DFT results

Q: What does GGA-PBE give for Hf8Ti2FeGe7 [P-31m]?
A: The max. atomic spin moment ms is 1.470 Bohr magnetons.

Q: What does r²SCAN give for yttrium indium gallium nitride (YInGaN3) [C2/m, #12]?
A: The calculated Eg (direct) is 1.338 eV.

Q: What does GGA-PBEsol give for a sheet of W3S5Se?
A: The a is 3.166 Å, the length of lattice vector b is 16.44 Å, the average distance from each atom to its closest neighbor is 2.411 Å and the thickness between the outermost atoms is 3.312 Å.

Q: What does r²SCAN give for indium aluminum nitride (InAl2N3) [Cmc21, #36] (+1.5% uniaxial strain along [001])?
A: The maximum first-shell bond length around indium is 2.160 Å and the mean transverse strain ε_trans is -0.314 %.

Q: What does PBE+D3(BJ) give for MoReS2Te2 [Pm] (at 4 GPa)?
A: The cell volume per atom is 19.5 Å³/atom.

Task: estimate the GGA-PBE result for Sn3SiO8 [P2/m].
Answer: hole effective mass mh* harmonically averaged over directions 1.675 m0

Task: estimate the GGA-PBEsol result for Rb2MnF4 [I4/mmm].
Answer: max. atomic spin moment ms 4.487 Bohr magnetons

Experiment gives unstrained GaP (F-43m) a Poisson's ratio of 0.31 (single crystal), a longitudinal speed of sound of 6.32 km/s (298 K) and a transverse speed of sound of 3.75 km/s. Experiment gives unstrained GaP (sphalerite, F-43m) a Debye temperature of 446 K.
Task: estimate the optB88-vdW result for gallium phosphide (GaP) (on the lattice of GaAs).
Answer: polycrystalline Poisson's ratio ν (Hill average) 0.098, longitudinal wave velocity of the polycrystalline aggregate 5.117 km/s, speed of sound (shear waves, polycrystal) 3.415 km/s and Debye temperature from elastic wave velocities 384.6 K

Task: estimate the GGA-PBE result for HfGeSi4N8 [Pm, #6] (+2.4% biaxial strain in the (001) plane).
Answer: average electron effective mass 0.76 m0

Q: What does r²SCAN give for Pt6GaPb intermetallic [P4/mmm, #123] (+0.5% biaxial strain in the (100) plane)?
A: The c-axis lattice parameter is 8.064 Å, the crystallographic density Dx is 18.59 g/cc, the average distance from each atom to its closest neighbor is 2.757 Å, the minimum first-shell distance around Pb is 2.831 Å, the maximum first-shell bond length around lead is 2.946 Å and the (100) out-of-plane strain is -0.663 %.

Task: estimate the GGA-PBE result for scandium aluminum nitride (ScAlN2) [P3m1, #156] (remark: without LO-TO splitting).
Answer: top zone-centre optical mode 656 1/cm

Q: What does GGA-PBEsol give for Ca2SbPO6 [Fm-3m, #225] (at 12 GPa)?
A: The calculated Eg (direct) is 3.158 eV.

Task: estimate the PET-MAD-S 1.6 (machine-learned potential) result for cadmium mercury zinc sulfide (CdHgZn2S4) [Cm, #8].
Answer: K0 63 GPa

Task: estimate the GGA-PBEsol result for La2MgGe3Si3 [Amm2, #38] (on the lattice of La2AgGe3Si3).
Answer: calculated Eg 0.00 eV

Task: estimate the r²SCAN result for BaSrHfPbO6 [Pmm2] (remark: doubtful).
Answer: average electron effective mass 0.30 m0

Task: estimate the GGA-PBE result for CdSnTe3 [R3m] (+3% uniaxial strain along [1-100]).
Answer: calculated Eg 0.00 eV

Q: What does PET-MAD-S 1.6 (machine-learned potential) give for V6CN5 [P2/m, #10]?
A: The K0 is 276 GPa.

Q: What does PET-MAD-S 1.6 (machine-learned potential) give for silver tantalum niobium oxide (Ag2TaNbO6) [R3, #146]?
A: The cell volume per atom is 12.1 Å³/atom.

Q: What does GGA-PBE give for InAlPSb [P3m1]?
A: The electronic density of states near the Fermi level (within about 0.2 eV) is 0.082 states/eV per atom.

Task: estimate the r²SCAN result for Pb5Se2Te3 [C2/m] (+0.5% biaxial strain in the (001) plane) (remark: doubtful).
Answer: average electron effective mass 0.16 m0

In the lab, BAs (F-43m) shows a band gap of 1.82 eV (cubic (zinc blende), single crystal, 300 K, UV-visible absorption).
Task: estimate the B3LYP result for cubic BAs.
Answer: calculated Eg 2.58 eV

Task: estimate the PET-OMat-S (machine-learned potential) result for CoPt3Ni2Cu6 intermetallic [Pmm2, #25] (-1.2% biaxial strain in the (100) plane).
Answer: strain energy Es 3.248 meV per atom and ⟨σ∥⟩ (tension positive) -3.370 GPa

Q: What does SevenNet-0 (machine-learned potential) give for LiSrLaZr3O9 [P3m1, #156] (remark: without LO-TO splitting)?
A: The top zone-centre optical mode is 836 1/cm.

Measurements on ZrO2 (P42/nmc) find a band gap of 5.8 eV (tetragonal).
Q: What does LDA give for t-ZrO2?
A: The calculated Eg is 3.92 eV.